When Mg2BiI (space group I-42d) is calculated with r2SCAN, the ΔHf is -0.53 eV/atom.

When Tb2W2Si2C (space group C2/m) is calculated with PBEsol, the ΔHf is -0.58 eV/atom.

When Ca4AsCl5 (space group Cmmm) is calculated with r2SCAN+rVV10, the ΔHf is -2.46 eV/atom.

When Ir2InP2 (space group I4/mmm) is calculated with r2SCAN+rVV10, the ΔHf is -0.32 eV/atom.

We ran r2SCAN+rVV10 on EuAl2Ge2 (space group P-3m1) and found that its ΔHf is -0.52 eV/atom.

When Ta4N5 (space group I4/m) is calculated with PBE, the ΔHf is -1.08 eV/atom.

We ran r2SCAN on Re2Os2Ir (space group Cmcm) and found that its ΔHf is -0.19 eV/atom.

When YNbSi (space group I4/mmm) is calculated with r2SCAN, the ΔHf is -0.68 eV/atom.

When TiPt2Zn (space group Fm-3m) is calculated with r2SCAN, the ΔHf is -0.82 eV/atom.

When X1 phase Y2SiO5 is calculated with PBEsol, the ΔHf is -3.44 eV/atom. When Y2SiO5 (C2/c) is measured, the formation enthalpy is -2868 kJ/mol, or -3.716 eV/atom (high-temperature drop solution calorimetry).

We ran PBE0 on wurtzite ZnO (space group P63mc) and found that its ΔHf is -1.55 eV/atom. Measurements on it find a formation enthalpy of -348.28 kJ/mol (zincite, 298 K).

We ran vdW-DF3-opt2 on KSbO3 (space group R-3) and found that its ΔHf is -1.74 eV/atom.

When ThNiZnGe2 (space group I-4m2) is calculated with r2SCAN, the ΔHf is -0.55 eV/atom.

We ran r2SCAN+rVV10 on La2C2Cl (space group C2/m) and found that its ΔHf is -1.13 eV/atom.

We ran vdW-DF3-opt2 on CsAs4O6Cl (space group P6/mmm) and found that its ΔHf is -1.47 eV/atom.

We ran r2SCAN on InAlO3 (space group Pnma) and found that its ΔHf is -2.53 eV/atom.

We ran r2SCAN on Ca2AlNbO6 (space group R-3) and found that its ΔHf is -3.29 eV/atom.

When alpha-ZrNCl (space group Pmmn) is calculated with r2SCAN+D4, the ΔHf is -2.14 eV/atom.

When fluorite-type SnO2 (space group Fm-3m) is calculated with PBE, the ΔHf is -1.36 eV/atom. When SnO2 (rutile, P42/mnm) is measured, the formation enthalpy is -138.8 kcal/mol.

When Cu2GeI4 (space group C2/m) is calculated with optB86b-vdW, the ΔHf is -0.21 eV/atom.

When HgBrCl (space group Pmmn) is calculated with HSE06+D3, the ΔHf is -0.63 eV/atom.

When cubic GdNiSb is calculated with r2SCAN, the ΔHf is -0.95 eV/atom.

When Ba2P (space group P-3m1) is calculated with r2SCAN+rVV10, the ΔHf is -1.02 eV/atom.

We ran r2SCAN on BiHg2Hf4N3 (space group P-6m2) and found that its ΔHf is -1.06 eV/atom.